* C3GeNbW (P3m1, trigonal): r²SCAN (remark: without LO-TO splitting) top optical phonon 679 cm⁻¹
* Sc4ZnZr (P4/mmm, tetragonal): MACE-MPA-0 (machine-learned potential) (remark: without LO-TO splitting) top optical phonon 171 cm⁻¹
* HgO6Pb2Zn3 (P3m1, trigonal): MACE-MPA-0 (machine-learned potential) (remark: without LO-TO splitting) top optical phonon 497 cm⁻¹
* AlIn4PSb4 (I-4m2, tetragonal): PBEsol (remark: without LO-TO splitting) top optical phonon 312 cm⁻¹
* Pb2S3SeSn2 (Cm, monoclinic): SevenNet-l3i5 (machine-learned potential) (remark: without LO-TO splitting) top optical phonon 214 cm⁻¹
* HfSe4Ti (P2/m, monoclinic), +2% biaxial strain parallel to (100): r2SCAN+D3(BJ) (remark: without LO-TO splitting) top optical phonon 263 cm⁻¹
* BInNP (Pmc2_1, orthorhombic): PBEsol (remark: without LO-TO splitting) top optical phonon 893 cm⁻¹
* NaAgAl2S4 (I-4), -1% biaxial strain in the (001) plane: PBEsol (remark: without LO-TO splitting) top optical phonon 438 cm⁻¹
* Cu3GaZr2 (R-3m, rhombohedral): PBEsol (remark: without LO-TO splitting) top optical phonon 283 cm⁻¹
* BeSTe3Zn3 (R3m, rhombohedral): HSE06 (remark: without LO-TO splitting) top optical phonon 435 cm⁻¹
* CuAuSn (I4mm): SevenNet-0 (machine-learned potential) (remark: without LO-TO splitting) top optical phonon 157 cm⁻¹
* Ba2Sn3O8 (C2/m), +1.5% biaxial strain in the (001) plane: HISS (remark: without LO-TO splitting) top optical phonon 660 cm⁻¹
* CNRb (Pmmn, orthorhombic): MACE-MPA-0 (machine-learned potential) (remark: without LO-TO splitting) top optical phonon 2133 cm⁻¹
* SrCa2S3 (P-3m1): r²SCAN (remark: without LO-TO splitting) top optical phonon 312 cm⁻¹
* Ag2AsBa2Sn (P-6m2, hexagonal): PBEsol (remark: without LO-TO splitting) top optical phonon 173 cm⁻¹
* AlNbO4 (Cmmm, orthorhombic): MACE-MPA-0+D3(BJ) (machine-learned potential) (remark: without LO-TO splitting) top optical phonon 801 cm⁻¹
* GaAlTe2 (Pnma): r²SCAN (remark: without LO-TO splitting) top optical phonon 355 cm⁻¹
* cubic CTa, uniaxial strain ε = +1.5% along [111]: PBEsol (remark: without LO-TO splitting) top optical phonon 555 cm⁻¹
* MgS2Sr (P4/mmm, tetragonal): PBEsol (remark: without LO-TO splitting) top optical phonon 306 cm⁻¹
* F2Se2Sr2Zn (P-4m2, tetragonal): WC (remark: without LO-TO splitting) top optical phonon 307 cm⁻¹
* zinc-blende CdO: r²SCAN (remark: without LO-TO splitting) top optical phonon 343 cm⁻¹ [experiment: CdO (rocksalt, Fm-3m): highest zone-centre phonon 262 cm⁻¹ (infrared measurements)]
* Co2RuV (P4/mmm, tetragonal): LDA (remark: without LO-TO splitting) top optical phonon 250 cm⁻¹
* Fe2NbNi (P4/mmm, tetragonal), at 2.5 GPa: MACE-MPA-0 (machine-learned potential) (remark: without LO-TO splitting) top optical phonon 269 cm⁻¹
* ScTaO4 (C2/m): SevenNet-l3i5 (machine-learned potential) (remark: without LO-TO splitting) top optical phonon 842 cm⁻¹